DFT results

Crystal; Space group; System; Method; Remark; Result; experiment
double perovskite Sr2InSbO6; -; -; DFT-HSE06; -; "calculated widest gap near the Fermi level 3.560 eV; calculated gap between filled and empty levels 3.560 eV"; band gap = 4.2 eV (powder, diffuse reflectance)
HfTiS4; C2/m; 2D slab, 1-layer slab; DFT (LDA); -; electron affinity 5.9 eV; -
Cd3Zn3S4Se2; C2; -; DFT-r2SCAN; -; hole mass (harmonic mean over directions) 0.348 m_e; -
ruthenium(IV) oxide (RuO2); Pa-3; Ru-site Y, 1-in-8 replacement; r²SCAN-L; doubtful: it includes the strain energy of another functional's geometry; substitution energy -5.1 eV; -
CdHgZn6Se8; P-42m; Zn-site Sb (site 1 of 3), 8.33% Sb-doped; DFT-HSE06; -; "calculated widest gap near the Fermi level 1.140 eV; calculated gap between filled and empty levels 0.000 eV"; -
Fe3Ni2; Pmna; -; r²SCAN+rVV10; -; magnetic moment 2.0 μB per atom; Fe0.6Ni0.4 (alloy, Fm-3m): saturation moment per atom = 1.78 μB (magnetisation)
Ir2Ni; Immm; (001) surface, 11.7 Å film; optB88-vdW; -; work function 4.6 eV; -
Sc2Zr3N4; P-3m1; -; DFT-HSE06; -; density of states within about 0.4 eV of the Fermi level 0.247 states/eV per atom; -
MnCoGe; P63/mmc; Rh substituting for Co, 1 in 12; DFT-PBEsol; -; "density of states within about 0.4 eV of the Fermi level 0.773 states/eV per atom; spin polarisation near the Fermi level -11.63 %; net spin moment of the cell 35 μB; largest spin moment on one atom 2.624 μB"; -
Mg6Y2Zr; P6/mmm; -; DFT-PBEsol; -; formation energy 0.0 eV per atom; -
Rh4Co5; I4/mmm; (100) facet, film 7.7 angstroms in thickness; DFT-HSE06; doubtful: it includes the strain energy of another functional's geometry; surface energy 2.2 J/m²; -
ZnMoO4; -; Cd substituting for Zn in a sheet, 1 in 6; DFT-HSE06; doubtful; electron affinity 4.2 eV; -
kieserite-type H2MnSeO5; -; neutral Mn on the Se site, relative to the pure elements, supercell of 36 atoms; DFT-HSE06; "not the ground state; doubtful: it includes the strain energy of another functional's geometry"; formation energy -0.2 eV; -
MoCo3; Pmmn; (100) facet, film 6.0 angstroms in thickness; optPBE-vdW; -; "density of states within about 0.2 eV of the Fermi level 1.073 states/eV per atom; spin polarisation near the Fermi level -41.64 %; largest spin moment on one atom 0.961 μB"; -
PdNi4In; F-43m; -; DFT-HSE06; -; density of states within about 0.4 eV of the Fermi level 0.626 states/eV per atom; -
Sn3GeS4Se4; Pm; 2D slab, layer count 2; rVV10; -; ionization energy 6.1 eV; -